ordered Ba$_{0.5}$Ca$_{0.5}$In$_2$BiSb in R-3m, start: HSE06 | G₀W₀@HSE06 with spin-orbit coupling | margin of the class by G0W0 0.57 eV | inversion energy by G0W0 (negative if inverted) -0.75 eV | lasting inversion energy by G0W0 -0.57 eV
LiAt in Fm-3m | the relaxation of a second structure type (r2SCAN+rVV10) | calculated change of the functional's gap to the zinc-blende form 0.19 eV | change of volume to the zinc-blende form 20.4 %
CuGaGeP3 in P-1 | r2SCAN+rVV10 | volume 19 Å³ per atom
CuSiO$_3$ in Pmma | r2SCANh | band gap by r2SCANh 3.27 eV | excess of the least direct gap over the band gap by r2SCANh 0.43 eV; vs measured: CuSiO3 (dehydrated dioptase, R-3): band gap 3.52 eV (powder, 300 K, UV-VIS reflectance)